Calculated properties

LAK gives Mg<sub>2</sub>TiVIr<sub>2</sub>Zn<sub>2</sub> (space group P-4m2) (1 + 1 superlattice) a calculated band gap of 0.00 eV. PBEsol predicts that Pd<sub>3</sub>CuAgSb (space group Pmma) (2 + 2 superlattice) has a bulk elastic modulus of 158 GPa. PBEsol+DMFT gives FeNiZn<sub>4</sub>Ag<sub>2</sub> (space group P4/mmm) a largest lasting magnetic moment of any d shell in the paramagnetic regime of 1.732 μB, a maximum instantaneous local moment of a d shell of 2.181 μB and a quasiparticle mass enhancement factor m*/m<sub>b</sub> of 4.051. PBEsol+SOC gives Hf<sub>2</sub>CuPd (space group P4mm) (1 + 1 superlattice) a density of electronic states g(E) within roughly 0.4 eV on either side of the Fermi level of 0.549 states/eV per atom. PBEsol+DMFT gives Fe2Co4AlGa (space group P4/nmm) (2 + 2 superlattice) a calculated band gap of 0.00 eV. r2SCAN predicts that RbKO<sub>2</sub> (space group Aem2) (1 + 1 superlattice) has a CBM effective mass of 1.01 m_0. PBEsol predicts that ZrPdPtGe<sub>2</sub> (space group I-4m2) has a V/N of 16.8 A^3/atom. BEEF-vdW predicts that Rb<sub>2</sub>SrCaAs<sub>2</sub> (space group P-4m2) has a CBM effective mass of 0.22 m_0. SevenNet-l3i5 (machine-learned potential) gives BaSrAu2P2 (space group I-4m2) (1 + 1 superlattice) a V/N of 25.3 A^3/atom. PET-OMat-S (machine-learned potential) gives CsRbCaMgSb<sub>2</sub> (space group Pm) (2 + 2 superlattice) a V/N of 39.4 A^3/atom. PET-OMat-S (machine-learned potential) gives FeRuN4 (space group P2/m) (1 + 1 superlattice) a bulk elastic modulus of 272 GPa. MACE-MPA-0 (machine-learned potential) predicts that Nb<sub>2</sub>SiB (space group P6<sub>3</sub>/mmc) has a V/N of 14.5 A^3/atom. r2SCAN gives PtIn2 (space group Fm-3m) a theoretical density of 10.70 g/cm3, a mean nearest-neighbour (NN) spacing of 2.777 angstrom, an a of 6.413 angstrom and an average distance from Pt to its 8 nearest neighbors of 2.777 angstrom. Experimentally, it has a density of 10.94 g/cm³ (damiaoite) and a = 6.353 Å (diffraction). optPBE-vdW predicts that La2Lu2Si2O (space group I4/mmm) has a density of electronic states g(E) within roughly 0.4 eV on either side of the Fermi level of 0.748 states/eV per atom. r2SCAN+rVV10 predicts that Mo<sub>2</sub>IrCo (space group I4/mmm) has an E<sub>form</sub> of -0.07 eV/atom. HSE06+D3(BJ) predicts that NbMoS<sub>4</sub> (space group R3m) (1 + 1 superlattice) has a density of electronic states g(E) within roughly 0.4 eV on either side of the Fermi level of 0.305 states/eV per atom.